We ran r2SCAN on NpPd2Si2 (I4/mmm) (+1.2% biaxial strain in the (110) plane) (remark: not the ground state) and found that its calculated band gap is 0.00 eV.

We ran PBE0 on SrMg2Nb2O8 (R3m) and found that its calculated band gap is 5.90 eV.

When DyLuNi2Ga4 (Amm2) is calculated with HSE12 (remark: not the ground state), the calculated band gap is 0.00 eV.

We ran LDA on Li₉BiSb₂ (Immm) (-1.5% (001) biaxial strain) and found that its calculated band gap is 0.56 eV.

We ran r2SCAN0 on CsPdC2N2Br (I4/mmm) (at 4 GPa) and found that its calculated band gap is 3.25 eV.

We ran HSE06 on ZrAu2Al (P63/mmc) (-1.6% biaxial strain in the (0001) plane) and found that its calculated band gap is 0.00 eV.

When ZnTe (P3̄m1) is calculated with DSH, the calculated band gap is 1.95 eV. Measurements on ZnTe (F-43m) find a band gap of 2.26 eV.

We ran PBEsol+DMFT on NbW2MoS8 (Pmm2) (+1.2% shear strain between [001] and [100]) and found that its calculated band gap is 0.00 eV.

We ran HSE06 on FePTe (P2₁/c) and found that its calculated band gap is 1.87 eV.

When In₄SiS₄ (Cc) (+1% uniaxial deformation along [010]) is calculated with HSE06, the calculated band gap is 0.90 eV.

When Li2TlAsS4 (I-42m) is calculated with HSE06, the calculated band gap is 2.34 eV.

When La2PdAs2 (P63/mmc) is calculated with WC, the calculated band gap is 0.00 eV.